Task: estimate the HSE06+D3(BJ) result for C6H2Cl2O4 in P21/c.
Answer: calculated band-gap energy 2.08 eV

Task: estimate the TASK result for zinc selenide in P63mc (-2.4% uniaxial strain parallel to [11-20]).
Answer: calculated band-gap energy 2.87 eV
Experiment gives unstrained ZnSe (F-43m) a band gap of 2.7 eV (bulk).

Task: estimate the HSE12s result for intermetallic Gd2Zn2In in P4/mbm.
Answer: calculated band-gap energy 0.00 eV

Q: What does DFT-HSE06 give for Cs2HgSe2 (cesium mercury selenide) in C2/m?
A: The calculated band-gap energy is 2.53 eV.
Experiment gives Cs2HgSe2 (Pbam) an optical gap of 3.0 eV (at an unstated temperature, by diffuse reflectance, on a powder).

Q: What does DFT-HSE06 give for intermetallic CaAg6Sn2 in P4/mmm (same cell size and shape as SrAg6Sn2)?
A: The calculated band-gap energy is 0.00 eV.

Task: estimate the DFT-PBEsol result for Sr2CuFeO3Se in P4/nmm.
Answer: calculated band-gap energy 0.00 eV

Q: What does DFT-HSE06 give for Ca6Ga2O (calcium gallium oxide) in Fm-3m?
A: The calculated band-gap energy is 0.00 eV.

Q: What does DFT (LDA) give for intermetallic TaMo2W3Al2 in C2 (biaxial ε_∥ = -1.5%, (001) plane)?
A: The calculated band-gap energy is 0.00 eV.

Task: estimate the HSE06+D3(BJ) result for TaWV2S8 in P3m1.
Answer: calculated band-gap energy 0.00 eV

Task: estimate the DFT-r2SCAN result for LaLuAl2O6 (lanthanum lutetium aluminum oxide) in P-3m1 (at 15 GPa).
Answer: calculated band-gap energy 4.32 eV

Task: estimate the DFT-HSE06 result for Ca2AgBiTe4 (calcium silver bismuth telluride) in P2/m.
Answer: calculated band-gap energy 1.07 eV

Q: What does DFT-r2SCAN give for tetragonal scheelite bismuth vanadate (biaxial ε_∥ = +0.8%, (001) plane)?
A: The calculated band-gap energy is 2.42 eV.

Q: What does r²SCAN+rVV10 give for mercury(II) cyanamide in P21/c?
A: The calculated band-gap energy is 2.09 eV.

Q: What does SCAN+rVV10 give for Ba3Pb2Ge2 (barium lead germanide) in Immm?
A: The calculated band-gap energy is 0.00 eV.

Task: estimate the DFT-HSE06 result for K2Al2Se3S in Pm.
Answer: calculated band-gap energy 3.73 eV

Task: estimate the DFT-HSE06 result for Sr2LiAgIn4Si2 in Amm2.
Answer: calculated band-gap energy 0.00 eV

Task: estimate the MS0 result for Sc3GaAl3N7 (scandium gallium aluminum nitride) in R3m (+1% uniaxial strain parallel to [1-100]).
Answer: calculated band-gap energy 1.58 eV

Q: What does DFT-r2SCAN give for Ta2V2HfCr7Mo4 in I-42m?
A: The calculated band-gap energy is 0.00 eV.

Task: estimate the DFT-r2SCAN result for intermetallic YAu4Hg2 in I4/mmm.
Answer: calculated band-gap energy 0.00 eV

Task: estimate the HSE06+D3(BJ) result for C4H9NO2Se in P-1 (at 1.5 GPa).
Answer: calculated band-gap energy 5.01 eV

Task: estimate the DFT-HSE06 result for Sc7Ni2Te2 (scandium nickel telluride) in Imm2 (-3% uniaxial strain parallel to [100]).
Answer: calculated band-gap energy 0.00 eV

Task: estimate the DFT-r2SCAN result for YLuSc2O6 (yttrium lutetium scandium oxide) in P-3m1.
Answer: calculated band-gap energy 3.57 eV

Task: estimate the DFT (LDA) result for Mn8Co10NiPd in I4/mmm (+2.4% biaxial strain in the (001) plane).
Answer: calculated band-gap energy 0.00 eV

Task: estimate the DFT-PBEsol result for chrome carbide in Cmcm (+1.2% uniaxial strain parallel to [010]).
Answer: calculated band-gap energy 0.00 eV
Experiment gives unstrained Cr3C2 (Pnma) a band gap of 0 eV (metallic, no gap).

Task: estimate the GW (G0W0 from HSE06) result for In2O3 in Cmc21 (+3% biaxial strain in the (001) plane, other dimensions held).
Answer: calculated band-gap energy 3.15 eV
As measured, unstrained In2O3 (bixbyite, Ia-3) has an optical gap of 3.71 eV.

Q: What does WC give for orthorhombic CsPbBr3 in Pnma (-1.6% uniaxial strain along [010])?
A: The calculated band-gap energy is 2.82 eV.

Q: What does HSE12s give for intermetallic Co3Ni3Ru2 in Pmmm?
A: The calculated band-gap energy is 0.00 eV.

Task: estimate the DFT-HSE06 result for Zn3InAlSe6 (zinc indium aluminum selenide) in R3 (+3% biaxial strain parallel to (0001), zero out-of-plane strain).
Answer: calculated band-gap energy 2.12 eV

Q: What does DFT-HSE06 give for Ba2UZnO6 in Fm-3m (+3% biaxial strain in the (001) plane)?
A: The calculated band-gap energy is 3.54 eV.

Q: What does DFT-PBEsol give for MgZn2HgSe4 (magnesium zinc mercury selenide) in I-4?
A: The calculated band-gap energy is 0.88 eV.

Q: What does DD-RSH-CAM give for FeC6Ge2N6 in P-3 (at 1 GPa) (remark: doubtful: the cells may differ in a second way, such as a distortion that only some of them made, so their differences needn't come from the stated change)?
A: The calculated band-gap energy is 6.10 eV.

Q: What does DFT-r2SCAN give for intermetallic MnFe2Pt2Ni5 in P4/mmm?
A: The calculated band-gap energy is 0.00 eV.